demicheleite-(Br) (BiSBr) (ε$_{biax}$ = +3.6% in the (010) plane) was studied in r²SCAN+D3(BJ), where its energy relative to the unstrained structure equals 7.485 meV/atom and its mean biaxial stress (tension positive) equals 1.154 GPa. Ge$_{3}$Si$_{6}$C in R3m, #160 was studied in PET-OMAD-S (machine-learned potential), where its mean atomic volume equals 18.6 Å3/atom. Within SevenNet-l3i5 (machine-learned potential), BaCoSn3 in I4mm (+3.6% shear strain between [110] and [001]) is found to have an energy relative to the unstrained structure of 1.429 meV/atom and a σ$_{shear}$ of 0.486 GPa. Ga5Al3TeSe7 in P3m1 was studied in DFT-LDA, where its hole effective mass m$_{h}$* harmonically averaged over directions equals 0.257 m_0. BaHfP$_{2}$ in R-3m, #166 was studied in GGA-PBEsol, where its heat of formation equals -1.17 eV atom⁻¹. Within RS-DDH, NO$_{2}$ in P-1, #2 (at a pressure of 6 GPa) is found to have a calculated min. direct gap of 5.529 eV. La2Pt in Pnma was studied in TPSS, where its calculated energy gap equals 0.00 eV. NbCu$_{2}$CoAl$_{2}$ in Pmma, #51 (under uniaxial strain of +2% in the [010] direction, other dimensions fixed) was studied in TM, where its density of states within about 0.4 eV of the Fermi energy equals 0.591 states/eV per atom. Y$_{4}$Sb$_{3}$Bi in P2/c, #13 was studied in PET-OMat-S (machine-learned potential), where its heat of formation equals -1.09 eV atom⁻¹. Zr$_{2}$Pb$_{2}$S$_{7}$Se in Cm, #8 (at a pressure of 4 GPa) was studied in MS0, where its density of states within about 0.4 eV of the Fermi energy equals 0.191 states/eV per atom. Within rev-vdW-DF2, HgN6 in P21/c (-0.75% biaxial strain in the (100) plane) (remark: doubtful) is found to have an electron effective mass m* of 6.83 m_0. GdOH in R-3m, #166 was studied in RS-DDH, where its net magnetization equals 2.33 Bohr magnetons per atom. Within DFT-LDA, AuCu$_{3}$ in Pmm2, #25 is found to have a density of states within about 0.2 eV of the Fermi energy of 0.298 states/eV per atom and a mean magnitude of the group velocity on the Fermi surface of 9.311 10⁵ m/s. Cu$_{4}$SnSiS$_{6}$ in Cm, #8 was studied in CAM-B3LYP, where its calculated energy gap equals 3.39 eV. As measured, Cu2Sn0.5Si0.5S3 (alloy, Cc) has a band gap of 1.4 eV. TiCr$_{2}$NbO$_{8}$ in C222, #21 (at a pressure of 6 GPa) was studied in v2-sregTM, where its net magnetization equals 0.42 Bohr magnetons per atom. Cd$_{2}$ZnSe$_{2}$Te in P3m1, #156 was studied in MACE-MPA-0 (machine-learned potential), where its heat of formation equals -0.60 eV atom⁻¹. In$_{2}$AlP$_{2}$As in P3m1, #156 was studied in BEEF-vdW, where its heat of formation equals -0.30 eV atom⁻¹. Within GGA-PBEsol, CrPt$_{4}$RhP in P4/mmm, #123 is found to have a calculated energy gap of 0.00 eV. PtCu$_{3}$Al$_{6}$ in P3m1, #156 (ε$_{biax}$ = -1.2% in the (0001) plane) was studied in r²SCAN, where its cell length a equals 4.107 Å, its cell parameter along the c axis equals 10.06 Å, its density equals 6.186 g/cm³, its nearest-neighbor distance averaged over all atoms equals 2.464 Å, its min. Al–1NN distance equals 2.423 Å and its longest Al bond length in the first coordination shell equals 2.994 Å. Within PET-OMat-S (machine-learned potential), Ag$_{2}$AlGaTe$_{4}$ in Pc, #7 is found to have a K$_{0}$ of 41 GPa. Rb$_{2}$Sb$_{2}$TeSe$_{3}$ in P1, #1 was studied in mTASK, where its electron effective mass m* equals 0.55 m_0. Within WC, gamma''-NbNi$_{3}$ (remark: doubtful: it includes the strain energy of another functional's geometry) is found to have a heat of formation of -0.32 eV atom⁻¹. Measurements on NbNi3 (δ) find a formation enthalpy of -130 kJ/mol. C$_{3}$H$_{5}$N$_{9}$ in P-1, #2 (ε$_{biax}$ = -1% in the (001) plane) was studied in rVV10 (remark: doubtful), where its hole effective mass m$_{h}$* harmonically averaged over directions equals 5.392 m_0. Within PBEsol+DMFT, Fe$_{2}$Ga$_{2}$S$_{5}$ in P-3m1, #164 (remark: not the ground state) is found to have a maximum long-time d-shell magnetic moment in the paramagnetic phase of 3.774 μB and a maximum equal-time d-shell moment of 3.809 μB. Within r²SCAN, Ti$_{2}$VAu in P4/mmm, #123 is found to have a density of 9.021 g/cm³, a nearest-neighbor distance averaged over all atoms of 2.702 Å, a cell length a of 3.151 Å, a cell parameter along the c axis of 6.371 Å and a d$_{min}$(Au–any atom) of 2.819 Å. Within r²SCAN, Cs$_{2}$MgSnS$_{4}$ in I-42m, #121 is found to have a min. optical phonon freq. at Γ (imag. as negative) of 41.07 cm^-1. Within PET-OMat-S (machine-learned potential), Au$_{3}$Ge in Imm2, #44 (remark: without LO-TO splitting) is found to have a maximum zone-center phonon frequency (no LO-TO splitting) of 178 cm^-1. Within HSE, KLiMnO$_{2}$ in C2/m, #12 (magnetic ordering: ferromagnetic) (remark: doubtful) is found to have a hole effective mass m$_{h}$* harmonically averaged over directions of 1.381 m_0. Within rVV10, C6H6N2O2Te in P-1 (+1% biaxial strain in the (001) plane) is found to have an electron effective mass m* of 2.03 m_0. Within RPA@r²SCAN, NaLi2CrO4 in I-42m is found to have a heat of formation of -2.07 eV atom⁻¹. Within SevenNet-0 (machine-learned potential), TaNb$_{4}$P$_{5}$ in R-3m, #166 (at a pressure of 6 GPa) (remark: doubtful: it relaxed to a cell whose proportions differ from the given one's by over 8%) is found to have a mean atomic volume of 15.7 Å3/atom. ZrSnTe$_{4}$ in Cmc2$_{1}$, #36 (under uniaxial strain of +2.25% in the [010] direction, other dimensions fixed) was studied in B1WC, where its calculated energy gap equals 0.92 eV.